Calculated properties

We ran DFT (PBEsol) on a nanosheet of Pb₃I₅Cl and found that its computed band gap is 2.5 eV.
When PtSnS₂Se₂ (P2/m, #10) is calculated with GLLB-SC, the computed band gap is 0.4 eV.
When a nanosheet of Sb₂Se₂Te (R3m, #160) (N = 2 layers) is calculated with HSE03, the computed band gap is 0.5 eV.
We ran DFT (r2SCAN) on a (110)-oriented surface of Al₂NiRh (P4/mmm, #123) (film thickness 8.3 Å) and found that its computed band gap is 0.0 eV.
When bulk NbN (Fm-3m) is measured, the band gap is 0 eV (a metal, no gap). We ran DFT (LDA) on a (101̄0)-oriented surface of anti-NiAs-type NbN (film thickness 7.6 Å) and found that its computed band gap is 0.0 eV.
When the (001) surface of YInN2 (I41/amd) (4.6 Å film) is calculated with DFT (LDA), the computed band gap is 0.0 eV.
Measurements on bulk HfSi2 (Cmcm) find a band gap of 0 eV (metallic, no gap). When a (100)-oriented surface of HfSi₂ (Fddd, #70) (film thickness 6.3 Å) is calculated with DFT (PBE), the computed band gap is 0.0 eV.
When a (001)-oriented surface of NbNiO₄ (P2/c, #13) (film thickness 7.5 Å) is calculated with hybrid DFT (HSE06), the computed band gap is 1.7 eV.
When Ga0.5In0.5Sb (alloy, F-43m) is measured, the band gap is 0.34 eV. We ran AM05 on GaInSb₂ (P3m1, #156) and found that its computed band gap is 0.0 eV.
We ran HSE06@PBE on MgCd3Se2S2 (Pm) and found that its computed band gap is 2.0 eV.
When a (112̄0)-oriented surface of Mg₂PCl (P3m1, #156) (film thickness 9.9 Å) is calculated with HSE06@PBE, the computed band gap is 2.3 eV.
When a (001)-oriented surface of wolframite-type MoMnO₄ (film thickness 9.9 Å) is calculated with DFT (PBE) (remark: not the ground state), the computed band gap is 0.9 eV.
When a thin (112̄0)-oriented layer of Ta₂AsP (≈10 Å thick, As → Sb substitution at the outermost As sites) is calculated with hybrid DFT (HSE06) (remark: doubtful: the gap is so narrow that the bands may be crossed or inverted), the computed band gap is 0.1 eV.
We ran HSE06@PBE on a (001)-oriented surface of orthorhombic BaI₂ (Pnma, #62) (film thickness 5.4 Å) and found that its computed band gap is 5.2 eV.
We ran hybrid DFT (HSE06) on a (112̄0)-oriented surface of Sn₂SeTe (R3̄m, #166) (film thickness 8.6 Å) and found that its computed band gap is 0.9 eV.
In the lab, bulk InP (zincblende, F-43m) shows a band gap of 1.29 eV (300 K). We ran RPBE on a (001)-oriented surface of NaCl-type InP (film thickness 16.4 Å) and found that its computed band gap is 0.0 eV.
We ran optB88-vdW on GeSi₅ (P3m1, #156) and found that its computed band gap is 0.6 eV.
We ran HSE06@PBE on Ga₄PAsSb₂ (Cm, #8) and found that its computed band gap is 0.9 eV.
When a (001)-oriented surface of η-Sn₄Au (Ccce, #68) (film thickness 13.3 Å) is calculated with DFT (PBE), the computed band gap is 0.0 eV.
We ran DFT (LDA) on a sheet of LiSbO2 (P4mm) (4 layers) and found that its computed band gap is 0.6 eV.
We ran PBE0@PBE on a (001)-oriented surface of LiH (Fm3̄m, #225) (film thickness 4.0 Å) and found that its computed band gap is 3.8 eV.
When the (010) surface of GeSi3 (Imm2) (6.4 Å film, hydrogen-capped) is calculated with HSE06@PBE, the computed band gap is 1.7 eV.
When a (010)-oriented surface of ZnBe₃STeSe₂ (Cm, #8) (film thickness 7.6 Å) is calculated with HSE06@PBE, the computed band gap is 2.7 eV.
We ran DFT (PBE) on a (110)-oriented surface of L10 CuAu (P4/mmm, #123) (film thickness 6.1 Å) and found that its computed band gap is 0.0 eV.